Simulation summary

NiCoO2 [No. 166] by DFT (r2SCAN) => max. atomic moment 2.50 Bohr magnetons, μ_0M_s 0.32 T, energy of the lowest non-ferromagnetic order relative to the ferromagnetic state -135 meV per magnetic atom
LiCaSi [No. 71] by DFT (r2SCAN) => max. atomic moment 0.08 Bohr magnetons, μ_0M_s 0.07 T, magnitude of the spin polarization at the Fermi level 31 %, energy of the lowest non-ferromagnetic order relative to the ferromagnetic state 22 meV per magnetic atom
TiNbMn2Ga [No. 107] by DFT (r2SCAN) (remark: the magnetic order is undecided) => max. atomic moment 3.19 Bohr magnetons, μ_0M_s 0.42 T, magnitude of the spin polarization at the Fermi level 5 %, energy of the lowest non-ferromagnetic order relative to the ferromagnetic state 17 meV per magnetic atom
KCr2O4 [No. 11] by r2SCAN+U (remark: the magnetic order is undecided) => max. atomic moment 2.15 Bohr magnetons, μ_0M_s 0.63 T, magnitude of the spin polarization at the Fermi level 100 %, energy of the lowest non-ferromagnetic order relative to the ferromagnetic state 0.0 meV per magnetic atom
Li2NiHfO4 [I-4m2] by DFT (r2SCAN) => max. atomic moment 1.58 Bohr magnetons, μ_0M_s 0.00 T, energy of the lowest non-ferromagnetic order relative to the ferromagnetic state -131 meV per magnetic atom
MnCrO2(OH)2 [No. 7] by r2SCAN+U => max. atomic moment 3.41 Bohr magnetons, μ_0M_s 1.27 T
RbFeO4(CO)2 [No. 113] by DFT (r2SCAN) (remark: the magnetic order is undecided) => max. atomic moment 0.67 Bohr magnetons, μ_0M_s 0.06 T, energy of the lowest non-ferromagnetic order relative to the ferromagnetic state -3 meV per magnetic atom
Li2MnF4 [Pmn21] by DFT (PBE) => max. atomic moment 3.94 Bohr magnetons, μ_0M_s 0.00 T, energy of the lowest non-ferromagnetic order relative to the ferromagnetic state -2 meV per magnetic atom
Sr3Fe2O5 [No. 65] by r2SCAN+U => max. atomic moment 3.37 Bohr magnetons, μ_0M_s 0.00 T, energy of the lowest non-ferromagnetic order relative to the ferromagnetic state -102 meV per magnetic atom; vs measured: Sr3Fe2O5 (Immm): ordered moment 2.76 μB (for Fe, at 1.4 K, by neutron diffraction, on a powder)
EuAuSi [P-6m2] by DFT (r2SCAN) => max. atomic moment 6.76 Bohr magnetons, μ_0M_s 0.00 T, magnitude of the spin polarization at the Fermi level 0.0 %, energy of the lowest non-ferromagnetic order relative to the ferromagnetic state -2 meV per magnetic atom
Ni2Ta4O11 [No. 1] by DFT (PBE) => max. atomic moment 1.19 Bohr magnetons, μ_0M_s 0.11 T, energy of the lowest non-ferromagnetic order relative to the ferromagnetic state 2 meV per magnetic atom
BaCoF6 [No. 166] by DFT (r2SCAN) => max. atomic moment 0.81 Bohr magnetons, μ_0M_s 0.00 T, energy of the lowest non-ferromagnetic order relative to the ferromagnetic state -1 meV per magnetic atom